Computed values

| formula | symmetry | system | measured | method | remark | result |
|---|---|---|---|---|---|---|
| NaLa2BiSeS | P-3m1 | wavelength: 248 | - | HSE06 | - | refractive index at 248 nm on HSE06's bands 2.62; birefringence at 248 nm on HSE06's bands 0.323 |
| AgZn2InS4 | Pmn2_1 | wavelength: 405, thickness: 500, diameter: 20, bias: 1.2, gap: HSE06, bands: semilocal | - | HSE06, with r2SCAN's spin-orbit correction | - | calculated band gap in the photodiode 2.26 eV |
| Si2Te | Cmcm | - | - | r2SCAN+rVV10 | - | bulk modulus 38 GPa |
| LiThAgAs2 | P3m1 | - | - | HSEsol, of the electrons alone, at long wavelengths | - | birefringence 0.215; refractive index 3.531 |
| GaVO4 | P2_12_12_1 | - | - | r2SCAN | - | electronic permittivity 3.03; lowest optical vibration at Γ -19 cm⁻¹; highest vibration at Γ, with the longitudinal shift 1034 cm⁻¹ |
| Cs3NiO3 | P21/c | - | - | r2SCAN+U | - | bulk modulus 30 GPa |
| alpha-SnSe | Pnma | - | - | AMSET without the carriers' screening of phonons (r2SCAN's bands fitted to HSE06's, with spin-orbit coupling) | - | mobility of electrons at 600 K by AMSET 97 cm²/(V s); peak power factor with electrons at 600 K by AMSET 26.1 μW/(cm K²); Seebeck coefficient with 10¹⁹ electrons per cm³ at 600 K by AMSET -274 μV/K; peak figure of merit with electrons at 600 K for an assumed lattice 0.59; mobility of electrons at 600 K by AMSET along the second-best axis 115 cm²/(V s); rate at which polar phonons scatter electrons in the pure crystal at 600 K 73.6 per ps |
| LiRhPdSb | P4/nmm | (112) surface | - | r2SCAN | - | surface energy 0.97 J/m2 |
| KSnF3 | Pnma | - | KSnF3 (P-1): volume = 19.00 Å³/atom (293 K, diffraction) | r2SCAN | - | volume 19.1 Å³/atom |
| Mo2Si (3 3 2) | I4/mcm | - | - | r2SCAN | - | surface energy 2.55 J/m2 |
| W2Si3As3SeS3 (10-12) | P-6 | - | - | r2SCAN+rVV10 | may be polar | surface energy 0.97 J/m2 |
| InGaF6 | Pn-3 | - | - | r2SCAN | - | shear modulus 32 GPa; Young's modulus 74 GPa |
| MnV2F6 | C2/m | temperature: 300 | - | Boltzmann equation in r2SCAN+U | without scattering by spins | mean lattice thermal conductivity at 300 K by the Boltzmann equation in r2SCAN+U 7.96 W/(m K); lattice thermal conductivity in r2SCAN+U at 300 K in the worst direction 3.53 W/(m K); ratio of the lattice thermal conductivity in r2SCAN+U at 300 K in the best direction to that in the worst 3.8 |
| Hg6GeTe4S4 | F-43m | - | - | HSE06 | - | calculated least direct gap 0.43 eV |
| KMgPO4 (21-30) | P6_3 | - | - | PBEsol | perhaps lowered by a distortion | surface energy 0.78 J/m2 |
| Cs2Li2HfO4 (0 0 1) | P4_2/mcm | - | - | r2SCAN | - | ionization energy 3.56 eV |
| Ca2HfO4 | Pbam | temperature: 300 | - | r2SCAN | - | lattice thermal conductivity in its best direction at 300 K by the Boltzmann equation in r2SCAN 14.85 W/(m K); mean lattice thermal conductivity with one isotope of each element at 300 K by the Boltzmann equation in r2SCAN 9.26 W/(m K); share of the heat-carrying phonons' scattering that is by four-phonon collisions at 300 K by the Boltzmann equation in r2SCAN 5.5 %; free path beyond which half of the heat is carried at 300 K by the Boltzmann equation in r2SCAN 25.9 nm; lattice thermal conductivity along a at 300 K by the Boltzmann equation in r2SCAN 6.67 W/(m K); lattice thermal conductivity along b at 300 K by the Boltzmann equation in r2SCAN 6.03 W/(m K) |
| NH4In4Br5 | P-4 | - | - | r2SCAN+rVV10 | - | change of the mean refractive index with pressure 87.56 10⁻³ per GPa; largest stress-optic coefficient 88.78 per TPa; largest acousto-optic figure of merit for longitudinal sound 528.33 10⁻¹⁵ s³/kg; largest Brillouin figure n⁷p²/ρv 2175 10⁻⁹ m² s/kg |
| Zn3Al2Si7Se4 | P-4m2 | - | - | r2SCAN | - | formation energy -0.39 eV/atom |
| CdIn2GeN4 | Cmc21 | - | - | r2SCAN | - | formation energy -0.07 eV/atom |
| Cs3Ag2 (0 0 1) | C2/m | - | - | PBEsol | - | surface energy 0.05 J/m2 |
| Cu3Au3Nb2Se8 | R3m | temperature: 300 | - | r2SCAN | - | lattice thermal conductivity along c at 300 K by the Boltzmann equation in r2SCAN 0.64 W/(m K) |
| Ca2V5O14 | P1 | temperature: 300 | - | Boltzmann equation in PET-OMat, on a structure that the potential relaxed and DFT didn't | without scattering by spins | mean lattice thermal conductivity at 300 K by the Boltzmann equation in a learned potential 1.30 W/(m K); lattice thermal conductivity in its best direction at 300 K by the Boltzmann equation in a learned potential 1.72 W/(m K); lattice thermal conductivity in its worst direction at 300 K by the Boltzmann equation in a learned potential 0.82 W/(m K); ratio of the best direction's lattice thermal conductivity to the worst's at 300 K by the Boltzmann equation in a learned potential 2.09; mean lattice thermal conductivity with one isotope of each element at 300 K by the Boltzmann equation in a learned potential 1.30 W/(m K); lattice thermal conductivity along a at 300 K by the Boltzmann equation in a learned potential 1.70 W/(m K) |
| Mg3VS4 | P63/mmc | - | - | HSE06 | - | calculated least direct gap 2.86 eV |
| α-Dy2Si2O7 | - | - | - | r2SCAN | 4f moments left out | net magnetic moment 0.00 μB/atom |
| zircon (ZrSiO4) | - | temperature: 300, grain: 20 | thermal conductivity = 0.05 W/(cm K) (zircon, ceramic) | Boltzmann equation in r2SCAN | - | mean lattice thermal conductivity at 300 K by the Boltzmann equation in r2SCAN 21.52 W/(m K); lattice thermal conductivity in its worst direction at 300 K by the Boltzmann equation in r2SCAN 20.19 W/(m K); ratio of the best direction's lattice thermal conductivity to the worst's at 300 K by the Boltzmann equation in r2SCAN 1.20; mean width of the phonons, as a share of their frequency, at 300 K by the Boltzmann equation in r2SCAN 0.89 %; share of the lattice thermal conductivity that is tunnelling between modes at 300 K by the Boltzmann equation in r2SCAN 1.67 %; mean lattice thermal conductivity in r2SCAN at 300 K in grains of 20 nm 7.4 W/(m K) |
| Fe5Ti2WO12 | P1 | - | - | r2SCAN+U | - | shear modulus 58 GPa; Young's modulus 156 GPa |
| Be2GeSiN4 | Pmn21 | temperature: 300 | - | r2SCAN | - | lattice thermal conductivity along c at 300 K by the Boltzmann equation in r2SCAN 81.55 W/(m K) |
| Mg4Ti7VO16 | R-3m | - | - | r2SCAN | - | volume 10.8 Å³/atom |
| MgGa2Se2Br2 | R-3m | - | - | HSE06 | - | calculated least direct gap 2.47 eV |
| K4BaU3O12 | Fmm2 | - | - | DD-r2SCANH with spin-orbit coupling | - | excess of the least direct gap over the band gap by DD-r2SCANH 0.17 eV |
| TiTe5 | Cmcm | - | - | Meep, on r2SCAN+D4 | - | wire-grid extinction ratio at 248 nm 17.6 dB; wire-grid transmittance at 248 nm 41 % |